Calculated properties

According to r2SCAN meta-GGA, BaSr2Nb6F20 [Cc, no. 9] has a bulk modulus of 37 GPa. At the HSE06 hybrid DFT level, rubidium niobate (RbNbO3) [P4mm, no. 99] shows a calculated band gap of 3.06 eV. According to HSE06 hybrid DFT, Sr6Cd2As2Te5 [R-3m, no. 166] has a calculated least direct gap of 1.13 eV and a calculated band gap with spin-orbit coupling of 0.97 eV. At the r2SCAN meta-GGA level, CuTi8N4S8 [R-3m, no. 166] shows an energy of formation of -1.53 eV per atom. According to HSE06 with spin-orbit coupling where it matters, at 300 K, Mg9Sb2AsN3 [P-3m1, no. 164] has a density-of-states mass of the holes in HSE06 of 0.52 mₑ. According to HSE06 hybrid DFT, Ba3Sr9Bi4I4Br8 [C2/m] has a net moment of 0.00 μB per atom. According to r2SCAN meta-GGA, Fe2GaAlB2 [Pmm2, no. 25] (remark: the magnetic order is undecided) has a largest atomic moment of 1.46 μB, a magnetisation of 0.48 T and a size of the spin polarisation at Fermi level of 7 %. According to the study of adsorption in BEEF-vdW (on RPBE's structures), the (0001) surface plane of Ni4Al3Si [P-3m1, no. 164] has a spread of the adsorption energy of OH over BEEF-vdW's ensemble of 0.23 eV, a spread of the adsorption energy of Cl over BEEF-vdW's ensemble of 0.18 eV and a spread of the adsorption energy of Cl less that of OH over BEEF-vdW's ensemble of 0.07 eV. At the r2SCAN meta-GGA level, MnV2O4 [Fd-3m, no. 227] shows a volume of 10.8 Å³ per atom. Experiment gives MnV2O4 (Fd-3m) a volume of 11.04 Å³/atom (diffraction). According to r2SCAN+U+rVV10, (H3O)PbFe5(HSO4)6(SO4)6 [P1] has a Young's modulus of 49 GPa. At the r2SCAN meta-GGA level, the (11-20) surface plane of LiYMgN2 [P3m1, no. 156] shows a surface energy of 1.78 J/m². At the r2SCAN+rVV10 level, silicon diselenide (SiSe2) [I-42d, no. 122] shows a calculated least direct gap of 2.81 eV.